Computed values

According to DFT-PBE, zinc-blende ZnS (F-43m, cubic) has a total (electronic + ionic) dielectric constant of 9.5. Measurements on it find a static permittivity of 8.32 (experimental value quoted from earlier work).

At the DFT-PBEsol level, MoRu(11-20) (P-6m2, hexagonal) (8.2 Å film) shows a surface energy σ of 2.93 J m-2.

According to rev-vdW-DF2, an In_Nb center in NbSe3TeW (P3m1, trigonal) (1 in 4) (remark: doubtful: it includes the strain energy of another functional's geometry) has a substitution energy E_sub of 2.77 eV.

According to DFT-PBEsol, HgMg3S2Te2(11-20) (P3m1, trigonal) (4.3 Å film) has an average nearest-neighbour interatomic distance of 2.478 Å, a slab thickness d between the centres of the outermost atoms of 3.244 Å and a smallest interatomic separation of 2.372 Å.